Crystal & Symmetry & System & Method & Remark & Result & expt. \\
\hline
AgCu5Sn2 & Pmm2 & - & DFT-r2SCAN & - & average volume per atom 15 Å³ per atom & - \\
sodium orthostannate & P-1 & - & MACE-MPA-0 (machine-learned potential) & - & enthalpy of formation -1.7 eV/atom & - \\
rutile titania & - & +1.5% (110) biaxial strain & GW (G0W0 from PBE) & - & computed band gap 3.1 eV & unstrained TiO2 (rutile, P42/mnm): band gap = 3.1 eV (bulk) \\
GeSiO4 & Cmmm & +0.8% (001) biaxial strain & SevenNet-l3i5 (machine-learned potential) & without LO-TO splitting & highest phonon wavenumber at q = 0 (without LO–TO splitting) 836 cm-1 & - \\
K2ClBr & R-3m & uniaxial strain ε = +1.5% along [11-20] & SevenNet-l3i5+D3(BJ) (machine-learned potential) & - & average volume per atom 33 Å³ per atom & - \\
Pd4GeTi & P-6m2 & - & DFT-PBEsol & - & N(E) within ~0.2 eV of E_F 0.725 states/eV per atom & - \\
Cd5Se4Te & Imm2 & - & optB88-vdW & - & compression modulus 43 GPa & - \\
AlInP2 & P3m1 & - & DFT-PBE & - & computed E_g^dir 1.462 eV & In0.5Al0.5P (zincblende random alloy, F-43m): smallest direct gap = 2.6 eV (film, low-temperature optical absorption) \\
In2TeSe & - & ultrathin sheet, under an in-plane biaxial strain of +2.25% & DFT-PBEsol & doubtful & ionization potential (IP) 5.5 eV & - \\
TaRe & Cmmm & - & PBE+SOC & - & average volume per atom 16 Å³ per atom & - \\
GaAl3S6 & R3 & uniaxial strain ε = +1.5% along [0001] & SCAN & - & computed E_g^dir 2.371 eV & - \\
Mo2Ta2O11 & R-3m & - & LDA+U & - & computed band gap 2.4 eV & - \\